Calculated properties

When Ga2Se2Te (space group #160) is calculated with LDA, the formation energy per atom is -0.37 eV/atom.
When Al5P2As2Sb (space group I-4m2) is calculated with PBE, the m_e* is 0.38 m₀.
When ilmenite-type MnGeO3 (space group R-3) (-3.6% uniaxial strain along [0001]) is calculated with r2SCAN, the maximum local spin moment is 4.501 μB and the uniaxial stress σ (positive in tension) is -7.725 GPa. When unstrained MnGeO3 (R-3) is measured, the ordered moment is 4.6 μB (for Mn, 4.2 K, time-of-flight neutron powder diffraction).
We ran PBEsol on SrPt2As2 (space group P4/nmm) (-0.75% uniaxial strain along [100]) and found that its theoretical band gap is 0.00 eV. Experiment gives unstrained SrPt2As2 (CaBe2Ge2 type, P4/nmm) a band gap of 0 eV (a metal, no gap).
We ran PET-MAD-S 1.6 (machine-learned potential) on CCdSc3 (space group #221) and found that its average volume per atom is 18.6 Å³/atom.
We ran revTPSS on GeSn (space group #186) and found that its D(E_F) is 0.021 states/eV per atom and its total-energy difference E − E_C2/m is 18.77 meV per atom.
When zincblende CdSe (space group #216) ((111)-plane biaxial strain: +1.5%) is calculated with PBE+D4, the elastic strain energy is 3.193 meV per atom and the average in-plane stress (tensile positive) is 1.181 GPa.
We ran PBEsol on NaNbS3 (space group #161) and found that its theoretical smallest direct gap is 0.811 eV.
We ran LDA on AgAl2Co (space group #123) (AFM stacking of FM (110) layers) and found that its density of states N(E) averaged over approximately E_F ± 0.4 eV is 0.470 states/eV per atom, its maximum local spin moment is 0.000 μB and its total energy with respect to the ferromagnetically initialised solution is 4.43 meV per Co atom.
When Ba3In2O6 (space group I4/mmm) (-0.8% biaxial strain in the (100) plane) is calculated with r2SCAN, the theoretical smallest direct gap is 1.952 eV.
We ran PBE on a sheet of As2SeS2 (-1% biaxial strain in its plane) and found that its hole effective mass m_h* harmonically averaged over directions is 0.809 m₀, its elastic strain energy is 0.858 meV per atom and its average in-plane stress (tensile positive) is -0.234 N/m.
We ran HSE06@PBE on Al4As3Sb (space group #215) ((001)-plane biaxial strain: +1.5%) and found that its theoretical smallest direct gap is 1.228 eV.